{"compound": "monoclinic AsGa2AlN4", "space_group": "Pm", "method": "DFT (PBE)", "mean distance between the arsenic site and the 4 closest atoms [Å]": 2.193}
{"compound": "orthorhombic MnFe2Co3", "space_group": "Cmmm", "method": "DFT (PBE)", "E_f [eV per atom]": -0.07}
{"compound": "monoclinic Li2CuTeS3I", "space_group": "Cm", "method": "DFT (PBE)", "electron effective mass m* [m_0]": 0.39}
{"compound": "trigonal Ti2CN", "space_group": "P-3m1", "system": "uniaxially strained by +1.5% along [0001]", "method": "DFT (PBE)", "cell volume per atom [Å³/atom]": 10.0}
{"compound": "Pb2TiNbO6", "space_group": "P4/mmm", "method": "DFT (PBEsol)", "mass density [g/cm³]": 8.556, "average distance from each atom to its closest neighbor [Å]": 2.130, "lattice parameter a [Å]": 3.984, "lattice constant c [Å]": 7.963, "mean distance between the lead site and the 12 closest atoms [Å]": 2.819}
{"compound": "Hf3TiO8", "space_group": "P-4m2", "system": "at 4 GPa", "method": "PBE0", "computed smallest valence-to-conduction band gap at the same k-point [eV]": 4.523}
{"compound": "trigonal ordered Mg0.25Cd0.75O", "space_group": "P3m1", "system": "under uniaxial strain of +1% in the [0001] direction, other dimensions fixed", "method": "GLLB-SC", "computed energy band gap [eV]": 1.44}
{"compound": "trigonal ZrNbN2", "space_group": "P3m1", "system": "+2.25% [11-20]/[1-100] shear strain", "method": "PET-MAD-S 1.6 (machine-learned potential)", "E_strained − E_unstrained [meV per atom]": 1.886, "τ_shear [GPa]": 2.369}
{"compound": "rock-salt CsF", "space_group": "Fm-3m", "method": "DFT-LDA", "cell volume per atom [Å³/atom]": 24.6, "experimental value": "volume = 27.11 Å³/atom (diffraction)"}
{"compound": "rhombohedral HfSnS4", "space_group": "R-3m", "method": "DFT (PBEsol)", "mass density [g/cm³]": 5.557, "average distance from each atom to its closest neighbor [Å]": 2.624, "lattice parameter a [Å]": 4.398, "lattice constant c [Å]": 22.77, "mean distance between the sulfur site and the 10 closest atoms [Å]": 3.024}
{"compound": "tetragonal Ba2ZrPbO6", "space_group": "I4/m", "system": "under biaxial strain of -0.8% in the (001) plane", "method": "DFT (PBEsol)", "cell volume per atom [Å³/atom]": 14.9}
{"compound": "hexagonal LiO", "space_group": "P6_3/mmc", "system": "ε_biax = +1.5% in the (0001) plane, all other strains zero", "method": "PBE0@PBE", "computed smallest valence-to-conduction band gap at the same k-point [eV]": 5.250, "experimental value": "unstrained LiO (P63/mmc): optical gap = 3.0 eV (powder, 295 K, UV/Vis diffuse reflectance)"}
{"compound": "orthorhombic ordered In0.625Sc0.375N", "space_group": "Cmm2", "system": "under biaxial strain of -0.75% in the (010) plane", "method": "DFT (PBEsol)", "cell volume per atom [Å³/atom]": 14.9}
{"compound": "fcc Ni", "method": "revPBE", "magnetization M [Bohr magnetons per atom]": 0.67, "experimental value": "saturation moment per atom = 0.6 μB (bulk)"}
{"compound": "breithauptite (NiSb)", "system": "under biaxial strain of +2% in the (0001) plane", "method": "PBEsol+SOC", "DOS near EF (about ±0.2 eV) [states/eV per atom]": 0.594, "average vF [10⁵ m/s]": 5.395}
{"compound": "cubic CoSnF6", "space_group": "Fm-3m", "method": "r2SCAN meta-GGA", "E_f [eV per atom]": -2.46}